AlCsO₄Si (P1) by SevenNet-l3i5 (machine-learned potential) -> formation energy -2.75 eV per atom
Bi2TiFeO6 (Amm2) by MACE-MPA-0 (machine-learned potential) -> volume 16.0 Å³ per atom
ZrTi3O8 (C222), +3.6% shear strain between [100] and [010] by PBEsol (remark: doubtful: the cells may differ in a second way, such as a distortion that only some of them made, so their differences needn't come from the stated change) -> hole mass (harmonic mean over directions) 2.584 m_e
Ag₂NiRu (P4/mmm) by RPBE -> formation energy 0.48 eV per atom
Mo₂NbO₈Ti (Cmm2) by PET-OMat-S (machine-learned potential) (remark: doubtful: it relaxed to a cell whose proportions differ from the given one's by over 8%) -> volume 11.9 Å³ per atom
BrCa₂Cl₃ (P3m1) by r2SCAN+D3(BJ) -> formation energy -2.71 eV per atom
B₃Ga₂P₅ (Imm2), +1.2% uniaxial strain along [001] by PET-OMAD-S+D3(BJ) (machine-learned potential) -> volume 14.2 Å³ per atom
CdTe₂Zn (P3m1), +1% biaxial strain in the (0001) plane by PET-MAD-S 1.6 (machine-learned potential) (remark: without LO-TO splitting) -> highest zone-center phonon 174 cm⁻¹
LuAu3Al7 (R-3c), +1% uniaxial strain along [11-20], other dimensions held by PBE -> density of states within about 0.4 eV of the Fermi level 0.200 states/eV per atom, energy relative to the unstrained cell 0.920 meV/atom, uniaxial stress, positive in tension 1.598 GPa
In₆Se₇ (P2₁/m), +1% uniaxial strain along [100] by PBE -> lattice constant a 9.715 Å, lattice constant b 4.135 Å, lattice constant c 18.00 Å, density 5.809 g/cm³, mean distance to the nearest neighbour 2.757 Å, shortest distance from In to its first shell of neighbours 2.684 Å; vs experiment: In6Se7 (P21/m): a = 9.433 Å (on the paper's own axes)
SnSi4C5 (P3m1) by r²SCAN -> lowest optical phonon at the zone centre (negative if imaginary) 105.9 cm⁻¹
CuGaSeTe (P4/mmm) by r²SCAN -> volume 20.5 Å³ per atom
Al₃InO₈Zn₂ (Cm) by SevenNet-0 (machine-learned potential) -> formation energy -2.29 eV per atom
NiSi₄Ti₂Zr (Pm), +1.5% shear strain between [100] and [010] by PBE -> mean distance to the nearest neighbour 2.463 Å, shortest distance from Si to its first shell of neighbours 2.344 Å, longest distance from Si to its first shell of neighbours 2.921 Å
Co₃NiSi₄ (R3), at 6 GPa by PBEsol -> change in volume -2.397 %
O₂SnZn (P4mm) by LDA -> electron effective mass 0.47 electron masses
MoReTe4 (P-6m2), at 2 GPa by LDA -> magnetic moment 0.00 μB per atom
rock-salt ZnTe (Fm-3m) by PBEsol -> volume 22.6 Å³ per atom; vs experiment: ZnTe (F-43m): volume = 28.22 Å³/atom (diffraction)
SSeSi (P3m1) by optB88-vdW -> bulk modulus 43 GPa
stannite-type copper cadmium tin sulfide, +2.4% biaxial strain in the (001) plane by PBE+D3 -> energy relative to the unstrained cell 5.396 meV/atom, mean in-plane stress, positive in tension 1.673 GPa
AuCu₅I₆ (P3m1) by PBEsol -> calculated smallest direct gap 0.766 eV
AlGa₅N₆ (Cm) by SevenNet-l3i5 (machine-learned potential) -> shear modulus (Hill average) 93.24 GPa, Young's modulus (Hill average) 237.8 GPa
C₂GePb (P3m1) by rev-vdW-DF2 -> volume 15.0 Å³ per atom
AlAs₃Ga₂ (Imm2), -2% biaxial strain in the (001) plane by PBEsol -> volume 22.3 Å³ per atom
Fe3Pt (Pm-3m) by PW91 (remark: doubtful) -> volume 11.7 Å³ per atom
Sn5Ge (Cm), +2.4% biaxial strain in the (010) plane by PET-MAD-S 1.6 (machine-learned potential) -> energy relative to the unstrained cell 7.463 meV/atom, mean in-plane stress, positive in tension 1.500 GPa
AlAs₂In₅P₄ (Cm) by PET-MAD-S 1.6 (machine-learned potential) -> shear modulus (Hill average) 30.11 GPa, Young's modulus (Hill average) 78.00 GPa
CuNiPt (F4̄3m) by PBE -> volume 15.0 Å³ per atom
δ-tungsten mononitride (P6̄m2) by LDA -> elastic Debye temperature 524.6 K
Hf2CoRu3Si4 (C222) by PBEsol -> volume 14.7 Å³ per atom
ZrTiN2 (P4/mmm) by PBEsol -> density of states within about 0.4 eV of the Fermi level 0.392 states/eV per atom
LaIr3Si2 (P6/mmm) by PET-MAD-S 1.6 (machine-learned potential) -> volume 16.9 Å³ per atom